DFT results

Q: What does Stillinger-Weber (force field) give for Hg3Zn4Te7 [R3m] (-4.5% biaxial strain in the (0001) plane, other dimensions held)?
A: The E_strain is 43.97 meV per atom and the half-trace of the in-plane stress tensor (compression negative) is -5.507 GPa.

Q: What does SCAN give for gallium vanadate (GaVO4) [C2/m, no. 12]?
A: The hole effective mass (harmonic mean over directions) is 2.146 m₀.

Q: What does r2SCAN give for lithium thioantimonate (Li3SbS4) [I4/mmm, no. 139]?
A: The V/N is 17.6 Å3/atom.

Task: estimate the PBEsol+DMFT result for nickel germanide (NiGe) [P6_3/mmc, no. 194].
Answer: calculated band gap 0.00 eV

Task: estimate the r2SCAN result for LaTaO4 [Pbca] (+2.4% biaxial strain in the (001) plane).
Answer: m_e* 0.80 m₀

Task: estimate the MACE-MPA-0+D3(BJ) (machine-learned potential) result for Zn2Cd2SSeTe2 [Amm2].
Answer: V/N 27.6 Å3/atom

Task: estimate the rev-vdW-DF2 result for W3ZrS8 [P-6m2] (on the lattice of W3VS8).
Answer: electronic density of states near the Fermi level (within about 0.4 eV) 0.156 states/eV per atom

Q: What does r2SCAN give for Zr2Rh4CoNi [Cmmm]?
A: The V/N is 14.4 Å3/atom.

Task: estimate the r2SCAN result for BeAg2GeS4 [I-42m].
Answer: modulus of rigidity (Hill average) 26.24 GPa, modulus of elasticity (Hill average) 70.12 GPa, single-crystal elastic constant C11 86.00 GPa, single-crystal elastic constant C12 61.48 GPa and single-crystal elastic constant C13 58.06 GPa

Task: estimate the LDA result for CrMoNi2Ti4 [P4/mmm, no. 123].
Answer: V/N 13.3 Å3/atom

Q: What does mBJ give for Al2MgO6Pb [R3, no. 146]?
A: The hole effective mass (harmonic mean over directions) is 2.536 m₀.

Q: What does BEEF-vdW give for Y2Zr2Se3S3 [Pm]?
A: The V/N is 25.8 Å3/atom.

Task: estimate the OFR2 result for AgMnSi [P4/nmm, no. 129].
Answer: electronic density of states near the Fermi level (within about 0.2 eV) 0.338 states/eV per atom, spin polarization near the Fermi level -49.61 % and largest local spin magnetic moment μ_spin 2.337 μB

Task: estimate the vdW-DF-cx result for Al3As4In2P [Imm2, no. 44].
Answer: calculated minimum direct band gap 1.157 eV

Q: What does BEEF-vdW give for Ba2Ni2Al [Immm]?
A: The electronic density of states near the Fermi level (within about 0.2 eV) is 0.834 states/eV per atom.

Q: What does r2SCAN give for antifluorite dimagnesium carbide (+2% [111] uniaxial strain)?
A: The V/N is 13.4 Å3/atom.

Task: estimate the MEAM (force field) result for Pt5Cu [P-62m] (+1.8% shear strain between [0001] and [1-100]).
Answer: E_strain 0.806 meV per atom and shear stress τ 0.966 GPa

Task: estimate the HSE06+D3 result for CClN [Pmmn].
Answer: lattice parameter a 3.986 Å, b 5.705 Å, c lattice constant 5.675 Å, calculated density 1.582 g/cc, avg. NN distance r_NN 1.306 Å and shortest N–X distance (X in the first shell) 1.157 Å
In experiments on CClN (Pmmn), a = 3.977, b = 5.684, c = 5.74 Å (diffraction, on the paper's own axes).

Q: What does HSE06+D3 give for C14H12N2O4 [P-1, no. 2] (+1.6% (001) biaxial strain)?
A: The lattice parameter a is 3.905 Å, the b is 8.994 Å, the c lattice constant is 9.439 Å, the calculated density is 1.484 g/cc, the avg. NN distance r_NN is 1.131 Å and the shortest O–X distance (X in the first shell) is 1.049 Å.
When C14H12N2O4 (P-1) is measured, a = 3.804, b = 8.874, c = 9.876 Å (single crystal, 150 K, single-crystal diffraction, on the paper's own axes).

Q: What does r2SCAN give for Ba2PdRhSn4 [Amm2, no. 38] (+1.5% (100) biaxial strain) (remark: doubtful: the k-mesh, or the interpolation on it, may be too coarse)?
A: The electronic density of states near the Fermi level (within about 0.2 eV) is 0.453 states/eV per atom.

Task: estimate the HSE06 result for Mn2Cr3AlS8 [R-3m].
Answer: largest local spin magnetic moment μ_spin 4.427 μB

Q: What does r2SCAN+rVV10 give for MnPdPtO6 [P-31c]?
A: The calculated density is 7.556 g/cc, the avg. NN distance r_NN is 1.947 Å, the lattice parameter a is 5.225 Å and the c lattice constant is 8.412 Å.

Task: estimate the PBEsol+D3 result for BeLi2SiTe4 [P1, no. 1] (+4.5% (001) biaxial strain).
Answer: m_e* 0.43 m₀

Q: What does PBEsol give for CuMnSc2Sn4 [Amm2, no. 38]?
A: The V/N is 19.8 Å3/atom.